Eu$_{4}$Pd$_{8}$Cu$_{4}$C in P4/mmm, no. 123 by PBE+U → net magnetization 1.65 Bohr magnetons per atom
InBNSb in P-6m2 by PBE+D3(BJ) → bulk modulus B 61 GPa
PbGeO$_{2}$ in P4/nmm, no. 129 by LDA → hole effective mass (harmonic mean over directions) 1.092 m_e
ε-FeSi, biaxial ε$_{∥}$ = +0.5%, (111) plane by PBE → atomic volume 11.1 Å3/atom
SnSiO4 in Cmmm by LDA (VWN) → computed electronic band gap 2.33 eV
Hg$_{6}$S$_{5}$Se in P$\bar{4}$m2, no. 115, in the unit cell of Cd$_{6}$S$_{5}$Se by HSE06+D3(BJ) → computed minimum direct band gap 0.341 eV
alpha-quartz SiO2 in P3221 by PBE (remark: without LO-TO splitting) → highest optical phonon frequency at Γ 1130 cm^-1 [experimental value: highest zone-centre phonon 1157 cm⁻¹ (1.5 K, infrared reflectivity fit)]
Ti3Nb2C2N3 in Imm2, -2.25% biaxial strain in the (001) plane by LDA → mean density of states in a window of roughly ±0.2 eV centred on E$_{F}$ 0.404 states/eV per atom
Fe3CoPd3Ni5 in Pmm2 by PBE → atomic volume 12.4 Å3/atom
In5P3Sb2 in Cm, +1.2% biaxial strain in the (001) plane by r2SCAN+rVV10 → computed minimum direct band gap 0.247 eV
Ti$_{2}$Ni$_{3}$Si in P6$_{3}$/mmc, no. 194 by PBE → E$_{form}$ -0.62 eV/atom
KCo2Ga9 in P6/mmm by MACE-MPA-0 (machine-learned potential) → Hill shear modulus 29.58 GPa, modulus of elasticity (Hill average) 75.89 GPa, stiffness matrix element C11 104.0 GPa, stiffness matrix element C12 53.39 GPa, stiffness matrix element C13 34.24 GPa, stiffness matrix element C33 81.78 GPa
ordered GaP$_{0.25}$Sb$_{0.75}$ in Pmm2, no. 25 by PET-MAD-S 1.6 (machine-learned potential) → atomic volume 26.5 Å3/atom
Cd$_{5}$ZnSSe$_{5}$ in Pm, no. 6 by HSE06@PBE → computed minimum direct band gap 1.333 eV
zinc-blende GaSb in F-43m, -2% biaxial strain in the (001) plane by PBE → computed electronic band gap 0.00 eV [experimental value: unstrained GaSb (cubic, F-43m): band gap 0.7 eV (300 K)]
FeNiB$_{2}$ in I$\bar{4}$m2, no. 119 by PBEsol → net magnetization 0.25 Bohr magnetons per atom